formula, space group, system, method, remark, result, measured
cesium thallium indium fluoride (Cs2TlInF6), Fm-3m, -, DFT-PBE, -, ΔEf -2.5 eV per atom, -
cadmium manganese selenide (CdMnSe2), P3m1, -, DFT-PBE, not the ground state, maximum local spin moment 4.237 μ_B, -
YB2C2, P4/mbm, -, DFT-PBE, -, electronic density of states near the Fermi level (within about 0.2 eV) 0.184 states/eV per atom, -
B6N3AsP2, Cm, +1% biaxial strain in the (001) plane, MACE-MPA-0 (machine-learned potential), -, strain energy Es 2.402 meV per atom; average in-plane stress (tensile positive) 4.160 GPa, -
gallium aluminum phosphide (GaAl4P5), Imm2, at 0.5 GPa, DFT-PBEsol, without LO-TO splitting, highest Γ-point phonon frequency 450 cm⁻¹, -
calcium fluoride (CaF2), P4_2/mnm, -, PBE0@PBE, -, calculated E_gap 9.8 eV, CaF2 (Fm-3m): band gap 11.8 eV
rock-salt SiC, Fm-3m, +2% biaxial strain in the (001) plane, DFT-r2SCAN, -, calculated E_gap 0.0 eV, "unstrained SiC (α, P63mc): band gap 3.1 eV (0 K)"
Ga4SbAs3, P-43m, -, PET-OMat-S+D3(BJ) (machine-learned potential), -, volume 24 A^3/atom, -
calcium manganese nitride (CaMnN2), P6_3/mmc, spins alternating (10-10) planes, DFT-PBE, -, calculated E_gap 0.3 eV, -
indium gallium aluminum phosphide (InGa2Al3P6), Pm, +1% biaxial strain in the (010) plane, GLLB-SC, doubtful, electron band mass 0.40 m_0, -
lithium zinc antimonide (LiZnSb), P4/nmm, -, MACE-MPA-0 (machine-learned potential), -, volume 21 A^3/atom, -
ferroelectric LiTaO3, -, +0.5% biaxial strain in the (0001) plane, DFT-PBE, doubtful, electron band mass 1.00 m_0, -
NiAs-type AlP, P6_3/mmc, -, PET-OMAD-S (machine-learned potential), -, energy difference ΔE with respect to the wurtzite phase 164.1 meV per atom, -
aluminum gallium phosphide (Al2GaP3), Cm, -, PET-OMat-S (machine-learned potential), -, volume 21 A^3/atom, -
lanthanum lutetium aluminum oxide (La2LuAlO6), R3, -, DFT-PBE, -, ΔEf -3.2 eV per atom, -
yttrium oxide (Y2O3), P2_1/m, -, MACE-MPA-0 (machine-learned potential), -, volume 14 A^3/atom, Y2O3 (Ia-3): volume 14.87 Å³/atom (diffraction)